First-principles data

| Formula | Space group | System | Theory | Volume [Å3/atom] | experiment |
|---|---|---|---|---|---|
| Al$_4$B$_2$N$_2$As$_3$P | P1 | at 5 gigapascals | DFT-PBEsol | 14.3 | - |
| W-Pd-Ga compound WPd$_6$Ga | P4/mmm | - | DFT-r2SCAN | 14.8 | - |
| In$_5$N$_2$Sb$_3$ | Imm2 | +1.6% strain applied along the [010] axis | PET-OMAD-S (machine-learned potential) | 23.2 | - |
| W$_4$Se$_5$S$_3$ | Cm | +1.5% strain applied along the [010] axis | rev-vdW-DF2 | 19.8 | - |
| Hg$_3$ZnS$_2$Te$_2$ | P3m1 | biaxially strained by -1.2% in the (0001) plane | SevenNet-l3i5+D3(BJ) (machine-learned potential) | 28.2 | - |
| silicon(IV) oxide (SiO$_2$) | P6$_3$22 | - | non-SCC DFTB (tight binding) | 14.7 | SiO2 (P3221): volume = 12.55 Å³/atom (diffraction) |
| CaPbSn2Te4 | Imma | Imma order with 62% unlike pairs | PET-OMAD-S (machine-learned potential) | 32.1 | - |
| AlZrSc5Sn | Amm2 | - | MACE-MPA-0 (machine-learned potential) | 22.1 | - |
| strontium cadmium chloride (SrCd$_2$Cl$_6$) | C2/m | - | DFT-HSE06 | 29.3 | - |
| HfGeW₂Si₂ | Amm2, orthorhombic | - | MACE-MPA-0 (machine-learned potential) | 15.5 | - |
| chalcopyrite copper gallium ditelluride | I-42d | +0.5% strain applied along the [110] axis | DFT-r2SCAN | 27.4 | - |
| Cr-Pt-Ga compound CrPtGa | P3m1 | - | DFT-r2SCAN | 15.0 | - |